Computed values

## trigonal ZrMo₂O₈ (zirconium molybdate) (space group P-3m1, #164), (0001) plane strained biaxially by -0.75%
PBE+D3(BJ) results
remark: without LO-TO splitting
top zone-centre optical mode: 993 cm⁻¹

## Al2AsSb (space group Pmn21), -4.5% uniaxial strain along [010], other dimensions held
GGA-PBEsol results
remark: without LO-TO splitting
top zone-centre optical mode: 379 cm⁻¹

## orthorhombic ordered Ti₀.₅Zr₀.₅O₂ (space group Cmmm, #65), at the lattice parameters of HfZrO₄
SevenNet-l3i5 (machine-learned potential) results
remark: without LO-TO splitting
top zone-centre optical mode: 670 cm⁻¹
experiment: unstrained Ti0.5Zr0.5O2 (zirconium titanate, Zr/Ti disordered, Pbcn): highest zone-centre phonon 790 cm⁻¹ (powder, Raman spectroscopy)

## Ta2C3 (space group Pnma)
PET-OMAD-S (machine-learned potential) results
remark: without LO-TO splitting
top zone-centre optical mode: 1306 cm⁻¹

## tetragonal HfZr₂TiO₈ (space group I-42m, #121), (110) plane strained biaxially by -3%
GGA-PBEsol results
remark: without LO-TO splitting
top zone-centre optical mode: 747 cm⁻¹

## L10 CoNi, at 15 GPa
MEAM (force field) results
remark: without LO-TO splitting
top zone-centre optical mode: 347 cm⁻¹

## monoclinic PtPdNi₂Ge₄ (space group Pm, #6)
PET-OMat-S (machine-learned potential) results
remark: without LO-TO splitting
top zone-centre optical mode: 259 cm⁻¹

## cubic HfTa₃C₄ (space group Pm-3m, #221)
SevenNet-0 (machine-learned potential) results
remark: without LO-TO splitting
top zone-centre optical mode: 591 cm⁻¹

## GeS2 (space group P42/nmc), -3% biaxial strain in the (001) plane
PBE+D3(BJ) results
remark: without LO-TO splitting
top zone-centre optical mode: 471 cm⁻¹

## hexagonal ordered Ge₀.₇₅Si₀.₂₅ (space group P-6m2, #187), +2% [0001] uniaxial strain
Tersoff (force field) results
remark: without LO-TO splitting
top zone-centre optical mode: 479 cm⁻¹

## hcp magnesium (space group P6₃/mmc, #194), (0001) plane strained biaxially by +2%
PET-OMAD-S (machine-learned potential) results
remark: without LO-TO splitting
top zone-centre optical mode: 250 cm⁻¹
experiment: unstrained Mg (hcp, P63/mmc): highest zone-centre phonon 7.23 THz (290 K, Γ3+ mode, from force-constant fit to measured phonon data)

## rhombohedral Al₄C₂Si (space group R3m, #160)
PET-MAD-S 1.6 (machine-learned potential) results
remark: doubtful: it relaxed to a cell whose proportions differ from the given one's by over 8%; without LO-TO splitting
top zone-centre optical mode: 825 cm⁻¹